formula & space group & lab value & functional & mean atomic volume [Å^3/atom] \\
\hline
K$_3$FeAs$_2$O$_6$ & P$\bar{3}$m1 & - & r2SCAN+U & 15.6 \\
Cr3S4-type FeTi2S4 & C2/m & - & r2SCAN meta-GGA & 16.9 \\
ScGaTe$_3$ & Cmc2$_1$ & - & r2SCAN+rVV10 & 31.1 \\
Fe$_2$MoAl & Fm$\bar{3}$m & - & r2SCAN meta-GGA & 13.0 \\
ZnAlON & Pmc2$_1$ & - & r2SCAN meta-GGA & 11.0 \\
Cs$_2$PdAs$_2$ & Cmcm & - & r2SCAN+rVV10 & 33.2 \\
fluorite-type SrCl$_2$ & Fm$\bar{3}$m & volume 28.30 Å³/atom (diffraction) & r2SCAN+rVV10 & 28.0 \\
SrY$_2$Te$_4$ & P2/m & - & r2SCAN+rVV10 & 36.4 \\